Calculations on AgCsCl2 (I-4m2) with HSE06 yield a mean atomic volume of 31.7 Å³ per atom. As measured, AgCsCl2 (Cmcm) has a volume of 29.84 Å³/atom (diffraction). With r²SCAN, we obtain for NaSi2O5H (Pc) an E_form of -2.52 eV/atom. With r²SCAN, we obtain for AlCo7 (Im-3m) a computed energy gap of 0.00 eV. Calculations on Hg2PtCa (Cmcm) with r²SCAN yield a shear elastic modulus of 20 GPa and a Young modulus of 55 GPa.